Formula	Symmetry	System	Functional	Remark	Result	measured
Si5Ge3	P-43m	+2.4% biaxial strain in the (111) plane	PBE	-	calculated band gap E$_g$ 0.31 eV	-
CoNiAl$_2$	P4/mmm, tetragonal	at 4.5 GPa	PBEsol	-	lowest q = 0 optical phonon frequency ν$_{opt}$ (minus sign if imaginary) 195.8 cm⁻¹	-
TaMoSe4	P-6m2	+2% biaxial strain in the (0001) plane	r2SCAN	-	D(E) averaged from about 0.2 eV below to about 0.2 eV above E$_F$ 0.411 states/eV per atom	-
indium nitride	F$\bar{4}$3m, cubic	at 4.5 GPa	mBJ+SOC	-	calculated minimum direct band gap 0.637 eV	InN (zincblende, F-43m) at ambient pressure: band gap = 0.61 eV (direct)
AuCu$_3$	P$\bar{6}$m2, hexagonal	-	PBEsol	-	D(E) averaged from about 0.2 eV below to about 0.2 eV above E$_F$ 0.321 states/eV per atom; average electron speed at the Fermi level 10.23 10⁵ m/s	-
anatase-type ZrO2	I41/amd	-1.5% uniaxial strain along [001]	MACE-MPA-0 (machine-learned potential)	-	volume 14.9 Å³ per atom	unstrained ZrO2 (P21/c): volume = 11.70 Å³/atom (diffraction)
CaCl2-type calcium bromide	-	-1% uniaxial strain along [010]	PBEsol	doubtful	hole effective mass m$_h$* harmonically averaged over directions 0.857 m₀	-
KBiO2	P4mm	-	PBEsol	-	crystallographic density D$_x$ 6.659 g/cm^3; average nearest-neighbor distance 2.318 Å; cell length a 4.229 Å; c lattice constant 3.905 Å; mean distance d$_{avg}$ of the 4 nearest atoms from the K site 2.626 Å	-
In$_2$GaAs$_2$Sb	Cm, monoclinic	-0.8% biaxial strain in the (100) plane	PET-OMat-S (machine-learned potential)	-	volume 29.4 Å³ per atom	-
lithium hydride	Fm$\bar{3}$m, cubic	-	GW (G0W0 from PBEsol)	-	calculated band gap E$_g$ 4.73 eV	-
ordered CdS$_{0.5}$Te$_{0.5}$	P6$_3$mc, hexagonal	P3m1 order with 50% unlike pairs	Stillinger-Weber (force field)	-	relative energy taking the P3m1 atomic ordering with 25% unlike-species pairs as zero 0.185 meV/atom	-
Pb$_2$HfZrO$_6$	P4/mmm, tetragonal	-	HSE06@PBE	-	calculated band gap E$_g$ 3.51 eV	-
sulvanite copper niobium selenide	P$\bar{4}$3m, cubic	-	PBE	-	calculated band gap E$_g$ 1.37 eV	band gap = 2.17 eV (powder, diffuse reflectance edge)
CrMoO$_6$	P4/n, tetragonal	-	PBE	doubtful: the gap is so narrow that the bands may be crossed or inverted	calculated band gap E$_g$ 0.05 eV	-
V$_6$PtPd	Pm$\bar{3}$, cubic	+0.75% biaxial strain in the (001) plane	PBEsol	-	D(E) averaged from about 0.2 eV below to about 0.2 eV above E$_F$ 1.410 states/eV per atom; total energy per atom referenced to zero strain 1.984 meV/atom; average in-plane stress (tensile positive) 3.267 GPa	-
ordered ZnS$_{0.5}$Se$_{0.5}$	P3m1, trigonal	-	HSE06@PBE	-	calculated minimum direct band gap 2.504 eV	-
matlockite-type CaFCl	-	+3.6% biaxial strain in the (100) plane	LDA	doubtful	hole effective mass m$_h$* harmonically averaged over directions 1.542 m₀	-
MgInP$_2$C$_2$	Pmm2, orthorhombic	-	LDA	doubtful	D(E) averaged from about 0.2 eV below to about 0.2 eV above E$_F$ 0.293 states/eV per atom	-
AuLi$_2$AsSe$_4$	P$\bar{4}$2m, tetragonal	-	PBE	-	calculated band gap E$_g$ 0.00 eV	-
ordered W$_{0.5}$Mo$_{0.5}$S$_3$	P4mm, tetragonal	-	PET-OMAD-S (machine-learned potential)	-	volume 28.4 Å³ per atom	-
InAlPSb	P3m1	-	PET-OMat-S (machine-learned potential)	-	volume 28.2 Å³ per atom	-
ordered Hf$_{0.25}$Zr$_{0.75}$N	Pm$\bar{3}$m, cubic	-	LDA	-	ΔE$_f$ -2.41 eV per atom	-
Fe$_2$PtNi	Pmmm, orthorhombic	-	PET-OMat-S (machine-learned potential)	-	volume 12.7 Å³ per atom	-
ordered Cs$_{0.75}$Rb$_{0.25}$	Fm$\bar{3}$m, cubic	-1% biaxial strain in the (111) plane	CHGNet 0.3.0 (machine-learned potential)	-	volume 104.1 Å³ per atom	-